First-principles data

Crystal; Space group; System; Functional; Volume [Å³/atom]; lab value
lead selenide; R3m; -; HSE06; 34.7; PbSe (Fm-3m): volume 28.45 Å³/atom (120 K, diffraction)
NbTi5C3N3; P4mm; -; LDA; 9.6; -
Nb3Au2; I4/mmm; +2.4% biaxial strain in the (001) plane; HSE06; 18.0; unstrained Nb3Au2 (I4/mmm): volume 17.34 Å³/atom (diffraction)
Ga6N2P3As; P3m1; -; PBEsol; 17.5; -
Hf2SiB6; P6/mmm; -; LDA+SOC; 9.4; -
In2Ga3BSb6; Pmm2; -; r2SCAN+SOC; 28.9; -
antimony phosphate; Cmcm; -; MACE-MPA-0 (machine-learned potential); 15.0; -
La2Fe2AlSiC; Cm; -; HSE06; 18.1; -
LaAuO2; R-3m; 4 GPa; r2SCAN; 18.7; -
PbC2N2S2; P-1; -; rVV10; 19.1; PbC2N2S2 (C2/c): volume 18.62 Å³/atom (diffraction)
BaPdInSn2; I4mm; -; SevenNet-l3i5 (machine-learned potential); 28.1; -
Ba2NiHg; R3m; -; vdW-DF3-opt2; 37.2; -
Mg5ZnTe6; P-31m; -; PBEsol; 25.3; -
LaCu2InO4; P-3m1; -; HISS+SOC; 15.8; -
Mg2STe; P3m1; at 1 GPa; r2SCAN; 27.2; -
ZnCu6Si; P-6m2; -; PBEsol; 11.6; -
Ga4N2PAs; P3m1; -; PET-OMat-S (machine-learned potential); 16.6; -
Cd4PbS4Se; R3m; -; WC; 27.0; -
InGa2Al3P6; P-4m2; -; PET-OMAD-S (machine-learned potential); 21.1; -
Sr2ZnI6; C2/m; -; r2SCAN+rVV10; 36.6; -
RhCu2Al3; P4/mmm; -; LDA; 12.7; -
In2Al2NP3; Amm2; (001) biaxial strain, ε = -3%; HISS; 19.1; -
MgYIr2Ga2; P-3m1; (0001) biaxial strain, ε = +2%; HSE06; 17.9; -
CaSn2Te3; Immm; -; PBEsol; 31.5; -
Cs2SrZn2SeS3; Cm; -; PBEsol; 27.8; -
tin dioxide; Pnma; -; r2SCAN; 11.6; SnO2 (P42/mnm): volume 11.92 Å³/atom (diffraction)
ScSbSe3; P21/m; uniaxial strain ε = +2% along [100]; HSE06+D3(BJ); 25.0; -
B4N2AsP; Pm; -; HSEsol; 8.8; -
InGaAl2N4; C2/m; at 2.5 GPa; PET-MAD-S 1.6+D3(BJ) (machine-learned potential); 9.4; -
antiperovskite Ca3SnO; -; -; B1WC; 21.8; volume 22.59 Å³/atom (diffraction)
Cs2KMoBrF5; I4mm; -; r2SCAN; 23.7; -
In2Al2N3As; Pm; -; r2SCAN; 15.3; -